Simulation summary

Formula, Symmetry, Theory, Isotropic shear modulus [GPa], Isotropic Young's modulus [GPa], Isotropic Poisson's ratio, Elastic constant C11 [GPa], Elastic constant C12 [GPa], Elastic constant C13 [GPa], experimental value
Mn2SiO4, Pnma, revPBE, 34.7, 93.8, 0.352, 135, 77.9, 66.4, "shear modulus = 53.1 GPa (single crystal, 295 K, Brillouin spectroscopy), Poisson's ratio = 0.315 (300 K, isotropic aggregate average, from elastic constants)"
thallium arsenic selenide (Tl₃AsSe₃), #160, PBE, 2.68, 7.50, 0.399, 16.3, 10.5, 10.5, C11 = 33.9 GPa (acoustic velocity)
CuSe₃Br, #53, PBE0, 9.87, 25.0, 0.267, 65.2, 10.1, 16.2, -
theta-CuAl2, I4/mcm, r2SCAN+D4, 45.5, 121, 0.330, 202, 84.8, 69.9, "shear modulus = 41.4 GPa (4.2 K, ultrasonic pulse-echo), Young's modulus = 109.9 GPa (theta phase, 4.2 K, pulse-echo-overlap ultrasound), Poisson's ratio = 0.34 (4.2 K, ultrasonic pulse-echo)"
clinopyroxene LiCrGe₂O₆, #14, PBE+U, 56.0, 141, 0.256, 179, 75.8, 60.6, -
cubic boron arsenide, #216, MS2, 141, 323, 0.142, 300, 75.1, 75.1, "shear modulus = 128 GPa (zinc blende, single crystal, from measured elastic constants), Young's modulus = 388 GPa (cubic, single crystal), Poisson's ratio = 0.22 (cubic), C11 = 291 GPa (single crystal, 295 K, picosecond interferometry), C12 = 79.5 GPa (zinc blende, single crystal, from C11 and literature bulk modulus)"
AlB2-type vanadium diboride, -, r2SCAN+D3, 267, 620, 0.161, 740, 124, 129, Young's modulus = 510 GPa
skutterudite iridium triarsenide, -, r2SCAN+D3, 99.3, 244, 0.227, 294, 76.3, 76.3, -
BeTe, F-43m, RPBE, 39.2, 94.2, 0.201, 91.8, 32.8, 32.8, "BeTe (F-43m): C11 = 89 GPa (film, Raman frequencies of folded acoustic phonons)"
thallium (Tl), #194, RPBE, 5.06, 14.0, 0.385, 24.6, 18.0, 15.7, "shear modulus = 2.75 GPa (hcp), Young's modulus = 8.1 GPa (hexagonal), Poisson's ratio = 0.45 (α-Tl, hcp), C11 = 41.9 GPa (hexagonal, single crystal, 298 K), C12 = 36.6 GPa (α-Tl, hcp), C13 = 28.96 GPa (alpha, hcp, single crystal, 295 K, adiabatic)"
fluorapatite (calcium fluoride phosphate), -, RPBE, 35.3, 90.2, 0.278, 107, 26.6, 55.9, "shear modulus = 46.4 GPa (apatite, powder, natural mineral, isotropic compact, extrapolated from high pressure to full density, ultrasonic wave propagation), Young's modulus = 120 GPa (fluorapatite, mineral, ultrasonic), Poisson's ratio = 0.28 (apatite, powder, natural mineral, isotropic compact, extrapolated from high pressure to full density, ultrasonic wave propagation), C11 = 143.4 GPa (fluorapatite, single crystal, 298 K), C12 = 50 GPa (by ultrasound, on a single crystal), C13 = 57.5 GPa (fluorapatite, single crystal, 298 K, natural crystal, ultrasonic pulse superposition)"
Re₂C, #194, B3LYP, 270, 662, 0.227, 728, 220, 199, -
matlockite-type barium fluorochloride, #129, PBE+D3, 19.7, 51.5, 0.308, 72.5, 25.6, 35.2, "C11 = 71.9 GPa (sound velocities), C12 = 28.2 GPa (sound velocities), C13 = 31.9 GPa (sound velocities)"
V₂GeC, #194, r2SCAN+D3, 114, 288, 0.267, 314, 139, 158, -
BaMgF4, Cmc21, rVV10, 31.9, 81.4, 0.275, 137, 36.3, 65.8, "shear modulus = 33.18 GPa (orthorhombic, 293 K, Hill average of single-crystal constants, ultrasonic pulse), Poisson's ratio = 0.269 (orthorhombic, 293 K, Hill average of single-crystal constants, ultrasonic pulse)"
rock-salt KBr, Fm-3m, BEEF-vdW, 8.07, 20.3, 0.259, 32.9, 4.6, 4.6, "shear modulus = 7.2 GPa (rocksalt), Young's modulus = 27 GPa, Poisson's ratio = 0.276 (298 K, adiabatic, Hill average of single-crystal elastic constants, ultrasonic), C11 = 33.3 GPa (single crystal, 298 K), C12 = 5.8 GPa (NaCl type, single crystal, 298 K, adiabatic)"
cubic hafnium(IV) nitride, -, rev-vdW-DF2, 142, 357, 0.258, 450, 144, 144, -
MgO, Fm-3m, SCAN, 139, 331, 0.185, 327, 99.1, 99.1, "shear modulus = 128 GPa (recommended reference value G0, fully dense), Young's modulus = 300 GPa (rock-salt), Poisson's ratio = 0.18 (295 K, Voigt-Reuss-Hill average of measured elastic constants), C11 = 291 GPa (single crystal), C12 = 95.1 GPa (periclase, single crystal, 298 K)"
chalcopyrite cadmium silicon phosphide, -, r2SCAN, 42.5, 109, 0.281, 127, 58.6, 66.9, -
permingeatite (Cu₃SbSe₄), -, PBE+D3, 20.2, 55.0, 0.363, 84.3, 58.8, 58.3, "shear modulus = 19 GPa (298 K), Young's modulus = 53 GPa (298 K), Poisson's ratio = 0.3 (polycrystal, 96.6% dense, 295 K, from measured sound velocities)"
hauerite (manganese disulfide), -, r2SCAN0, 39.0, 98.7, 0.266, 125, 42.8, 42.8, -
B2 cobalt aluminide, #221, LDA, 134, 332, 0.235, 349, 139, 139, Young's modulus = 300 GPa
Gd3Ga5O12, Ia-3d, revPBE, 73.6, 188, 0.277, 231, 95.7, 95.7, "shear modulus = 88.41 GPa (garnet, single crystal, 293 K, Hill average of single-crystal constants, adiabatic, ultrasonic pulse), Young's modulus = 225 GPa (single crystal, undoped), Poisson's ratio = 0.282 (garnet, single crystal, 293 K, Hill average of single-crystal constants, adiabatic, ultrasonic pulse), C11 = 287.03 GPa (garnet, single crystal, 293 K), C12 = 116 GPa (garnet)"
β-Ga2O3, C2/m, rVV10, 67.3, 176, 0.310, 209, 109, 115, "shear modulus = 79.9 GPa (single crystal, resonant ultrasound spectroscopy), Young's modulus = 261 GPa (β, single crystal, nanomechanical resonators), Poisson's ratio = 0.295 (β, 298 K, Voigt average of measured single-crystal stiffnesses)"
hematite (ferric oxide), -, HSE06, 94.0, 247, 0.313, 371, 176, 142, "shear modulus = 91 GPa (hematite, 298 K, isotropic average), Young's modulus = 275 GPa (hematite), Poisson's ratio = 0.308 (hematite, polycrystal, 298 K, ultrasonic interferometry), C11 = 355.9 GPa (single crystal, 298 K, ultrasonic)"
zinc-blende indium phosphide, #216, optB86b-vdW, 30.6, 78.9, 0.291, 89.3, 49.8, 49.8, "shear modulus = 34.3 GPa (isotropic average of measured elastic constants), Young's modulus = 89 GPa, Poisson's ratio = 0.36, C11 = 102.2 GPa (zinc blende, 300 K), C12 = 57.6 GPa (single crystal, 298 K)"
bcc tantalum, -, r2SCAN, 63.6, 173, 0.359, 269, 172, 172, "shear modulus = 69.04 GPa (averaged experimental value referred to 0 K), Young's modulus = 185.7 GPa (bcc, polycrystal, 298 K), Poisson's ratio = 0.35 (bcc, soft annealed), C11 = 266.8 GPa (bcc, single crystal, 300 K), C12 = 161 GPa (single crystal, 300 K)"
hcp cobalt, -, vdW-DF3-opt2, 114, 294, 0.289, 392, 182, 126, "shear modulus = 74.82 GPa (polycrystal, 298 K), Young's modulus = 207 GPa (hcp), Poisson's ratio = 0.32 (α (hexagonal)), C11 = 307 GPa (hexagonal, single crystal, 298 K, adiabatic), C12 = 165 GPa (hcp), C13 = 102.7 GPa"
NH4Cl, P-43m, rev-vdW-DF2, 14.9, 37.6, 0.262, 46.8, 16.2, 16.2, -
FeSiO3, Pbca, revPBE, 32.8, 87.5, 0.332, 96.7, 56.5, 65.7, "shear modulus = 52 GPa (ferrosilite, 298 K, Voigt-Reuss-Hill average), Poisson's ratio = 0.28 (295 K, Voigt-Reuss-Hill average of measured elastic constants)"
CsCl-type CsBr, Pm-3m, vdW-DF2, 8.46, 21.5, 0.268, 29.5, 8.4, 8.4, "shear modulus = 8.9 GPa (polycrystal, 293 K, Hill average computed from single-crystal elastic constants), Young's modulus = 22.2 GPa (polycrystal, 300 K, Hill average computed from single-crystal elastic constants), Poisson's ratio = 0.263 (CsCl type, single crystal, 286 K, Hill average of single-crystal constants, ultrasonic pulse), C11 = 30.7 GPa, C12 = 8.4 GPa (CsCl type, single crystal, 298 K)"
CuSiO3·H2O, R-3, PBE, 38.8, 101, 0.307, 141, 64.7, 56.1, -